DFT results

orthorhombic AlNbO4 [Imm2], (001) in-plane biaxial strain of +1% / PBE / volume 17.1 Å³/atom
orthorhombic ordered Sc0.8In0.2N [Immm] / PET-MAD-S 1.6 (machine-learned potential) / volume 11.6 Å³/atom
tetragonal Fe5B2Si [I4/mcm], (001) in-plane biaxial strain of -1.6% / PET-OMat-S (machine-learned potential) / volume 9.6 Å³/atom
CsCl-type PdAl, pressurized to 5 GPa / r²SCAN / volume 13.8 Å³/atom
tetragonal HfO2 [P4_2/nmc], +0.5% [001] uniaxial strain / PBE / volume 11.3 Å³/atom; vs observed: unstrained HfO2 (P21/c): volume = 11.53 Å³/atom (diffraction)
3C-SiC [F-43m], (111) in-plane biaxial strain of +3% / PBE / volume 11.1 Å³/atom; vs observed: unstrained SiC (F-43m): volume = 10.35 Å³/atom (diffraction)
trigonal Rb4PtPdC4 [P-3m1], (0001) in-plane biaxial strain of +3% / PET-MAD-S 1.6 (machine-learned potential) / volume 27.5 Å³/atom
perovskite KCoF3 [Pm-3m] / PBEsol / volume 13.0 Å³/atom; vs observed: volume = 13.49 Å³/atom (diffraction)
cubic TmSb [F-43m] / r²SCAN+rVV10 / volume 41.0 Å³/atom; vs observed: TmSb (Fm-3m): volume = 29.65 Å³/atom (diffraction)
rhombohedral Fe3CoNi [R3m] / MEAM (force field) / volume 11.5 Å³/atom
Na2LiSb3S6 [P2/m] / PET-MAD-S 1.6 (machine-learned potential) / volume 20.9 Å³/atom
Sr2ZrTiO6 [Pmm2] / rigid-ion Morse (force field) (remark: doubtful) / volume 13.3 Å³/atom
monoclinic W3MoGe3Si5 [Cm], +0.8% [001] uniaxial strain / CHGNet 0.3.0 (machine-learned potential) / volume 14.5 Å³/atom
rock-salt AgBr [Fm-3m] / r²SCAN / volume 24.2 Å³/atom; vs observed: volume = 24.07 Å³/atom (diffraction)
monoclinic IrPdNi2Si4 [Pm] / RPBE / volume 13.8 Å³/atom
fluorite-type CoSi2 / PBEsol / volume 12.6 Å³/atom; vs observed: volume = 12.87 Å³/atom (diffraction)
La4Mn3O10 [I4/mmm] / PBE+U / volume 13.2 Å³/atom
Fe2PtNi [Pmmm] / EAM (force field) / volume 11.8 Å³/atom
tetragonal Tl4PbTe3 [I4/mcm], (001) in-plane biaxial strain of +1.5% / PET-MAD-S 1.6 (machine-learned potential) / volume 34.0 Å³/atom; vs observed: unstrained Tl4PbTe3 (I4/mcm): volume = 31.96 Å³/atom (diffraction)
Ga5P3As2 [I-4m2] / GFN1-xTB (tight binding) / volume 23.0 Å³/atom
tetragonal Pb3Sn2O7 [I4/mmm], pressurized to 5 GPa / optB88-vdW / volume 14.7 Å³/atom
monoclinic Cs2FeGaS4 [C2], (001) in-plane biaxial strain of -1.5% / LDA / volume 26.7 Å³/atom
tetragonal LiBe2SiGe [P4/nmm] / PBE / volume 14.2 Å³/atom
rhombohedral ordered Hf0.5Zr0.5Se2 [R-3m], (0001) in-plane biaxial strain of -1% / PBEsol / volume 20.8 Å³/atom
tetragonal LiCu2 [I4/mmm] / vdW-DF-C09 / volume 11.7 Å³/atom
Ga3ScO6 [R-3], R-3 order with 29% unlike pairs / r²SCAN / volume 10.1 Å³/atom
trigonal ordered Ge0.5Si0.5P [P3m1] / r²SCAN+rVV10 / volume 23.3 Å³/atom
hexagonal TiCo2 [P6_3/mmc] / PET-OMat-S (machine-learned potential) / volume 12.2 Å³/atom; vs observed: TiCo2 (Fd-3m): volume = 12.55 Å³/atom (diffraction)
tetragonal Pb2HfTiO6 [I4/m], (001) in-plane biaxial strain of -1.6% / PBEsol / volume 12.6 Å³/atom
tetragonal ordered Ta0.5Nb0.5Ru3 [P4/mmm] / PBEsol / volume 14.3 Å³/atom
orthorhombic FeCoB [Fmmm] / MACE-MPA-0 (machine-learned potential) / volume 8.9 Å³/atom
HgS [Cmc21] / LDA / volume 25.1 Å³/atom; vs observed: HgS (F-43m): volume = 25.05 Å³/atom (diffraction)